First-principles data

We ran hybrid DFT (HSE06) on PbSn6GeS8 [R3] and found that its theoretical band gap is 1.82 eV.
We ran DFT (PBEsol) on the (100) surface of cubic Re3Al [No. 223] and found that its work function φ is 3.99 eV.
When AlAsO4 [P3121] is calculated with r2SCAN+rVV10, the net spin moment is 0.00 μB per atom.
When YZrAsS5 [P21] is calculated with r2SCAN+rVV10, the theoretical Eg^dir is 1.56 eV.
When tetragonal CuHgO2 [No. 88] is calculated with DFT (r2SCAN), the theoretical density is 9.53 g cm⁻³, the formation energy ΔEcp relative to the most competing phases is 45 meV per atom and the cohesive energy is 3.05 eV per atom.
When NbN2 [P4/mmm] is calculated with DFT (r2SCAN), the theoretical band gap is 0.00 eV.
We ran DFT (r2SCAN) on La2FeNiSi2 [P-4m2] and found that its theoretical density is 6.11 g cm⁻³, its formation energy ΔEcp relative to the most competing phases is 31 meV per atom, its cohesive energy is 5.05 eV per atom and its density of states at the Fermi energy is 0.66 per eV per atom.
When MgTa2O5 [Cmcm] is calculated with DFT (r2SCAN), the V/N is 12.5 Å3/atom.
When NiPd6InTe [P4/mmm] (double counting: fixed, bands: pbesol, kelvin: 600) is calculated with PBEsol+DMFT at 600 K with a fixed double counting, the magnetic-ion share of the DMFT DOS at the gap edge where that share is smaller (0 if gapless or if a wide band sets the gap) is 0.00 %.
As measured, SnSe (Pnma) has a formation enthalpy of -21.7 kcal/mol (298 K, hot-zone calorimetry). We ran vdW-DF3-opt2 on cubic SnSe [No. 198] and found that its enthalpy of formation is -0.38 eV per atom.
We ran AFQMC on cohesion (with the RPA's size correction) on rhombohedral SrGe2Si2O7 [No. 148] and found that its AFQMC atomization energy per atom is 5.79 eV per atom and its relative correlation contribution to the cohesive energy is 33 %.
We ran DFT (r2SCAN) on trigonal TaSiO4 [No. 143] and found that its enthalpy of formation is -2.91 eV per atom.
We ran r2SCAN+rVV10 on trigonal NiAuSn2Bi4 [No. 156] (NSP calculation) and found that its theoretical density is 10.12 g cm⁻³, its cohesive energy is 3.29 eV per atom and its density of states at the Fermi energy is 0.35 per eV per atom.
We ran DFT (r2SCAN) on tetragonal MgFeGe [No. 129] and found that its net spin moment is 0.84 μB per atom.
We ran DFT (r2SCAN) on cubic V6MnSn [No. 200] and found that its V/N is 14.1 Å3/atom.
We ran DFT (r2SCAN) on hexagonal Zr3Co3GaSi2 [No. 189] and found that its net spin moment is 0.00 μB per atom.
As measured, Y2BeO4 (Pnma) has a volume of 12.98 Å³/atom (diffraction). When Y2BeO4 [I4/mmm] is calculated with AFQMC on the volume (with the RPA's size correction and r2SCAN's curve), the equilibrium volume V0 from auxiliary-field QMC is 10.33 Å3/atom and the auxiliary-field QMC bulk modulus B is 202 GPa.
When orthorhombic YFeOs [No. 62] is calculated with DFT (r2SCAN), the elastic shear modulus is 46 GPa and the E-modulus is 123 GPa.
As measured, KSb (P21/c) has a band gap of 0.9 eV. We ran hybrid DFT (HSE06) on KSb [P21/c] and found that its theoretical band gap is 1.23 eV.
We ran DFT (r2SCAN) on trigonal Th5IrGa3P3 [No. 156] and found that its bulk modulus is 109 GPa.
We ran r2SCAN+rVV10 on tetragonal Ni4Pd [No. 87] and found that its bulk modulus is 215 GPa.
When trigonal ZrNbFe3Ga [No. 164] is calculated with DFT (r2SCAN), the elastic shear modulus is 81 GPa and the E-modulus is 206 GPa.
We ran DFT (r2SCAN) on CsRbZnSn [Ama2] and found that its theoretical density is 3.98 g cm⁻³, its formation energy ΔEcp relative to the most competing phases is 5 meV per atom and its cohesive energy is 1.77 eV per atom.
We ran r2SCAN+rVV10 on rhombohedral Co4Pd [No. 166] and found that its V/N is 11.6 Å3/atom.
We ran DFT (LDA) on trigonal V2Mn3Al [No. 164] (remark: the magnetic order is undecided) and found that its maximum on-site magnetic moment is 0.83 μB, its magnetization is 0.25 T, its unsigned degree of spin polarisation at EF is 21 % and its energetic preference for ferromagnetism over the lowest-lying alternative ordering is 1 meV per magnetic atom.
When tetragonal SmScRu2Si2 [No. 129] is calculated with DFT (r2SCAN), the theoretical density is 6.69 g cm⁻³ and the density of states at the Fermi energy is 0.677 per eV per atom.
We ran HSE06+D3 on monoclinic ZnSn2Sb2 [No. 5] and found that its V/N is 30.8 Å3/atom.
We ran DFT (r2SCAN) on orthorhombic K2LiCr3H12 [No. 53] and found that its enthalpy of formation is -0.19 eV per atom.
When LaTiRuO6 [P312] is calculated with hybrid DFT (HSE06), the theoretical band gap is 2.72 eV.
Experiment gives HfTiO4 (orthorhombic alpha-PbO2 type, disordered, Pbcn) a formation enthalpy of -2034 kJ/mol (powder, 298 K, oxide-melt solution calorimetry with tabulated oxide enthalpies). When tetragonal ordered Hf0.5Ti0.5O2 [No. 113] is calculated with r2SCAN+U, the enthalpy of formation is -3.56 eV per atom.
When monoclinic V2SiSe5 [No. 8] is calculated with r2SCAN+rVV10 (remark: the magnetic order is undecided), the net spin moment is 0.38 μB per atom.
When LuCoIn2 [I4/mmm] (no spin) is calculated with DFT (r2SCAN), the V/N is 19.8 Å3/atom.